DFT-PBEsol gives wurtzite GaP an elastic constant C13 of 35.46 GPa, an elastic constant C33 of 188.5 GPa, an elastic constant C44 of 42.74 GPa, a Poisson's ratio (Hill average) of 0.242, a Vickers hardness (empirical estimate) of 7.937 GPa and a longitudinal speed of sound in a polycrystal of 6.090 km/s. In the lab, GaP (F-43m) shows a Poisson's ratio of 0.244 (isotropic average of measured elastic constants) and a longitudinal speed of sound of 6.32 km/s (298 K). In the lab, GaP (zinc-blende, F-43m) shows a Knoop hardness of 950 kgf/mm².

DFT-PBEsol predicts that fluorite-type AuIn2 has an electron-phonon coupling constant λ of 0.386 and an electrons' mean free path at 300 K of 15.52 nm.

PET-OMat-S (machine-learned potential) gives InAuPdSb (P3m1) a shear modulus (Hill average) of 17.37 GPa, a Young's modulus (Hill average) of 48.57 GPa, an elastic constant C11 of 87.86 GPa, an elastic constant C12 of 70.63 GPa, an elastic constant C13 of 68.22 GPa and an elastic constant C33 of 138.1 GPa.

GW (G0W0 from PBEsol) predicts that BN (Fmm2) (under biaxial strain of +1% in the (010) plane, other dimensions fixed) has a calculated smallest direct gap of 6.142 eV. As measured, BN (hexagonal (h-BN), P63/mmc) has a smallest direct gap of 6.45 eV (film, doped, 300 K, photocurrent excitation spectroscopy).